Calculated properties

Q: What does the Bethe-Salpeter equation for an X-ray absorption spectrum (on r2SCAN's bands) give for Sr4Ti3O10 in I4/mmm?
A: The cross-section at the first peak of the O K edge by the Bethe-Salpeter equation is 1.71 Mb.

Q: What does perturbation theory (r2SCAN) give for SrZn2N2 in P-3m1?
A: The electronic permittivity, as AMSET was given it is 7.3.

Task: estimate the DFT-r2SCAN result for tetragonal Zr3S in P42/n, no. 86.
Answer: formation energy -0.9 eV/atom

Task: estimate the DFT-r2SCAN result for L12 trinickel silicide.
Answer: shear modulus 117 GPa and Young's modulus 302 GPa
Experimentally, it has a Young's modulus of 139.3 GPa.

Task: estimate the DFT-PBEsol result for RbAu3Sn4 in P4/mmm.
Answer: resistivity at 300 K 24 μΩ cm

Q: What does HSE06+D3 give for rhombohedral Mg2TeI2 in R-3m, no. 166?
A: The formation energy is -1.1 eV/atom.

Task: estimate the HSE06, on the structure from r2SCAN+U, of the electrons alone, at long wavelengths result for monoclinic TlMnF4 in C2/c, no. 15.
Answer: birefringence 0.008 and refractive index 1.738

Q: What does r2SCAN+rVV10 give for Pd2SbTe in P-6m2?
A: The shear modulus is 30 GPa and the Young's modulus is 82 GPa.

Task: estimate the DFT-r2SCAN result for Cd2Sn3O8 in C2/m.
Answer: shear modulus 36 GPa and Young's modulus 99 GPa

Task: estimate the DFT-r2SCAN result for tetragonal BaMg9Cd2 in I41/amd, no. 141.
Answer: volume 25 Å³/atom

Q: What does DFT-HSE06 give for high-temperature lanthanum borate?
A: The volume is 13 Å³/atom.
As measured, it has a volume of 12.86 Å³/atom (diffraction).

Task: estimate the Boltzmann equation in r2SCAN result for rhombohedral aluminum sulfide in R-3c, no. 167.
Answer: share of the lattice thermal conductivity that is tunnelling between modes at 300 K by the Boltzmann equation in r2SCAN 4.64 %, ratio of the lattice thermal conductivity in r2SCAN at 300 K in the best direction to that in the worst 1.36, lattice thermal conductivity in r2SCAN at 300 K in the worst direction 9.37 W/(m K), mean width of the phonons, as a share of their frequency, in r2SCAN at 300 K 1.2 % and mean lattice thermal conductivity at 300 K by the Boltzmann equation in r2SCAN 10.51 W/(m K)

Q: What does r2SCAN+rVV10 give for Hf3SnO8 in Immm?
A: The magnetic moment is 0.0 μB/atom.

Q: What does r2SCAN+rVV10 give for a wolframite indium tantalate(010) slab in P2/c, no. 13?
A: The ionization potential is 7.3 eV.

Task: estimate the Boltzmann equation in r2SCAN+rVV10 result for BiGaO3 in Pcca.
Answer: share of the lattice thermal conductivity that is tunnelling between modes at 300 K by the Boltzmann equation in r2SCAN 15.90 %, ratio of the lattice thermal conductivity in r2SCAN with dispersion forces at 300 K in the best direction to that in the worst 1.96, lattice thermal conductivity in r2SCAN with dispersion forces at 300 K in the worst direction 1.91 W/(m K), mean width of the phonons, as a share of their frequency, in r2SCAN with dispersion forces at 300 K 2.9 % and mean lattice thermal conductivity at 300 K by the Boltzmann equation in r2SCAN 2.97 W/(m K)

Q: What does r2SCAN+U give for orthorhombic CsTlNiF6 in Imma, no. 74?
A: The magnetic moment is 0.0 μB/atom.

Task: estimate the r2SCAN+rVV10 result for monoclinic MgSnAsP in Cc, no. 9.
Answer: density 3.97 g/cm³, energy above competing phases 2 meV/atom and cohesive energy 3.37 eV/atom

Q: What does G0W0@r2SCAN give for tetragonal lithium metathioborate in I-42d, no. 122 (start: r²SCAN, carriers: holes)?
A: The hole mass by G0W0, in the lightest direction is 0.40 mₑ, the hole mass by G0W0, in the heaviest direction is 0.61 mₑ, the assured density-of-states mass of the holes by G0W0 is 0.51 mₑ, the complexity factor of the holes by G0W0 is 1.0 and the assured complexity factor of the holes by G0W0 is 1.0.

Task: estimate the r2SCAN+rVV10 result for chalcopyrite ZnGeSb2 in I-42d.
Answer: lattice thermal conductivity along a at 300 K by the Boltzmann equation in r2SCAN 16.96 W/(m K), lattice thermal conductivity along b at 300 K by the Boltzmann equation in r2SCAN 16.96 W/(m K), lattice thermal conductivity along c at 300 K by the Boltzmann equation in r2SCAN 16.27 W/(m K), free path beyond which half of the heat is carried at 300 K by the Boltzmann equation in r2SCAN 234.4 nm, mean lattice thermal conductivity with one isotope of each element at 300 K by the Boltzmann equation in r2SCAN 17.15 W/(m K) and share of the heat-carrying phonons' scattering that is by four-phonon collisions at 300 K by the Boltzmann equation in r2SCAN 14.3 %

Task: estimate the DFT-r2SCAN result for monoclinic zirconia in P21/m, no. 11.
Answer: density 5.77 g/cm³, energy above competing phases 20 meV/atom and cohesive energy 7.51 eV/atom
Experimentally, ZrO2 (baddeleyite, P21/c) has a density of 5.82 g/cm³ (mineral). Experimentally, ZrO2 (phase not stated) has a cohesive energy of 7.573 eV per atom (heats of formation).

Q: What does r2SCAN+U give for delafossite cuprous chromite?
A: The volume is 11 Å³/atom.
Experiment gives it a volume of 10.91 Å³/atom (diffraction).

Task: estimate the r2SCAN+rVV10 result for tetragonal ZnBeGe2N4 in I-4, no. 82.
Answer: magnetic moment 0.0 μB/atom

Q: What does DFT-r2SCAN give for orthorhombic Sc2MgHf in Pmm2, no. 25 (remark: the magnetic order is undecided)?
A: The magnetic moment is 0.0 μB/atom.

Q: What does Meep, on r2SCAN give for rhombohedral YCo12B6 in R-3m, no. 166?
A: The wire-grid extinction ratio at 193 nm is 22.0 dB and the wire-grid transmittance at 193 nm is 30 %.